Calculated properties

Pb4 S4 Se1 Sn1 (R3m) / DD-RSH-CAM+SOC (remark: doubtful: the gap is so narrow that the bands may be crossed or inverted) / calculated direct gap Eg,dir: 0.112 eV
Br6 Cd1 In1 Rb1 (P312) / B3PW91 / calculated direct gap Eg,dir: 4.180 eV
PbSe2 (Pa-3), +1.2% biaxial strain in the (111) plane / PBEsol / calculated direct gap Eg,dir: 0.427 eV
ordered In0.75Ga0.25N (I-42m), (001) in-plane biaxial strain of +1% / HSE06 / calculated direct gap Eg,dir: 0.907 eV
ordered MgS0.5Se0.5 (P-4m2), (100) in-plane biaxial strain of +1% / M05 / calculated direct gap Eg,dir: 5.192 eV
H1 Se1 Tl1 (Pm) / LDA / calculated direct gap Eg,dir: 0.789 eV
Al2 As1 In2 N3 (C2) / HSE06 / calculated direct gap Eg,dir: 0.913 eV
Cs1 H2 Li1 Pd1 (I4mm) / r2SCAN / calculated direct gap Eg,dir: 0.928 eV
orthorhombic SiS2 (Ibam), -1.5% uniaxial strain along [100] / rev-vdW-DF2 / calculated direct gap Eg,dir: 2.910 eV
hexagonal diamond Si (P63/mmc), -1.5% biaxial strain in the (10-10) plane / GW (G₀W₀@r²SCAN) / calculated direct gap Eg,dir: 1.608 eV; vs experimental value: unstrained Si (Fd-3m): smallest direct gap = 3.4 eV (298 K, at Γ)
Ca1 O3 Sr2 (P-3m1), under biaxial strain of +1% in the (0001) plane, other dimensions fixed / HSE06 / calculated direct gap Eg,dir: 5.049 eV
Cd1 Mg6 O7 (R-3m), at the lattice parameters of Mg6ZnO7 / PBEsol / calculated direct gap Eg,dir: 2.805 eV
Al3 N4 Y1 (R3m) / HSE06 / calculated direct gap Eg,dir: 3.966 eV
wolframite-type MgMoO4 / HSE06 / calculated direct gap Eg,dir: 3.949 eV; vs experimental value: MgMoO4 (C2/m): optical gap = 4.97 eV (the energy at which the edge's Urbach tails converge, from 100 to 500 K, by optical absorption, on a single crystal)
Sc2InYN4 (Cm) / GW (G₀W₀@HSE06) / calculated direct gap Eg,dir: 2.578 eV
Ba1 O1 Se1 Zn1 (P3m1), at the lattice parameters of BaZnOTe / HISS+SOC / calculated direct gap Eg,dir: 2.765 eV